DFT results

compound, space group, expt., functional, result
antifluorite Li2Se, Fm-3m, cohesive energy = 3.34 eV per atom (heats of formation), r2SCAN+rVV10, binding energy per atom relative to free atoms 3.40 eV/atom
Nb2AlC MAX phase, -, "bulk modulus = 165 GPa (polycrystal, ultrasonic speeds of sound)", RPBE, B0 167 GPa